Computed values

formula, space group, case, method, remark, result, measured
YTi2Al6, "P6/mmm, no. 191", constrained to the YSc2Al6 lattice, PBEsol+DMFT, -, largest lasting moment of a d shell in the paramagnet 0.272 μB; largest instantaneous moment of a d shell 1.704 μB; mass enhancement of the quasiparticles 1.221, -
CaRhZn2, "R3m, no. 160", constrained to the CaAgZn2 lattice, WC, -, density of states within about 0.2 eV of the Fermi level 0.538 states/eV per atom; mean Fermi velocity 4.775 10⁵ m/s, -
FrAu2CuSe2, C2/m, -1% uniaxial strain along [010], DSH, -, computed band gap 3.02 eV, -
NbWSi, "Pnma, no. 62", constrained to the HfWSi lattice, PET-OMat-S (machine-learned potential), -, lowest optical phonon at the zone centre (negative if imaginary) 96.37 cm⁻¹, -
LaSc3S4, "Pm-3m, no. 221", -1.5% (001) biaxial strain, HSE12, -, lowest optical phonon at the zone centre (negative if imaginary) 92.30 cm⁻¹, -
Pb3Hf2TiO9, "P3m1, no. 156", -, r²SCAN, -, mean electron effective mass 1.67 electron masses, -
Pt2AgSn, "Fm-3m, no. 225", -, PET-MAD-S 1.6 (machine-learned potential), -, lowest optical phonon at the zone centre (negative if imaginary) 70.77 cm⁻¹, -
MgZn3Se3Te, Pmm2, -, HSE, -, computed band gap 2.26 eV, -
Ag2Ga2S3Se, "C2, no. 5", -, HISS, -, lowest optical phonon at the zone centre (negative if imaginary) 39.81 cm⁻¹, -
Li3CeBi2, P-3m1, +0.75% biaxial strain in the (10-10) plane, PET-OMat-S (machine-learned potential), without LO-TO splitting, highest zone-center phonon frequency 343 cm⁻¹, -
CuGeF6, "P-1, no. 2", -1.5% (001) biaxial strain, r²SCAN+rVV10, -, net magnetic moment 0.12 μB per atom, -
YNiCuZn, R3m, -, RPA@r²SCAN, -, formation energy -0.31 eV per atom, -
Sn3Pb2SeTe4, "C2/m, no. 12", -, r²SCAN, -, volume 32.2 Å³ per atom, -
NiPtAg2O4, "P2/m, no. 10", -, r²SCAN, -, volume 12.8 Å³ per atom, -
NaInO2, "P63/mmc, no. 194", constrained to the NaYO2 lattice, r²SCAN+rVV10+SOC, -, computed band gap 1.89 eV, "unstrained NaInO2 (rhombohedral delafossite, R-3m): band gap 3.9 eV (powder, diffuse reflectance spectroscopy)"
KBr2, C2/m, -, HSE, -, computed band gap 3.39 eV, -
BaHfP2O8, "C2/m, no. 12", -, SevenNet-0+D3(BJ) (machine-learned potential), -, formation energy -2.97 eV per atom, -
HfMoCo4, F-43m, -, GGA-PBEsol, -, volume 12.3 Å³ per atom, -
Hf4GaC2Se, P-6m2, -, TASK, -, density of states within about 0.2 eV of the Fermi level 0.181 states/eV per atom, -
AgTlSnCl5F, "P1, no. 1", -, r²SCAN+rVV10, without LO-TO splitting, highest zone-center phonon frequency 487 cm⁻¹, -
RhNi3, I4/mmm, -, PET-OMat-S (machine-learned potential), -, bulk modulus 200 GPa, -
BaRhZn2, "R3m, no. 160", -, GGA-PBEsol, -, resistivity at 300 K 41.0 μΩ cm, -
YAg2Zn2, "I4/mmm, no. 139", -1.2% (110) biaxial strain, HSEsol, -, computed band gap 0.00 eV, -
Hf8CN, "Fm-3m, no. 225", -, TPSS, -, density of states within about 0.2 eV of the Fermi level 1.094 states/eV per atom, -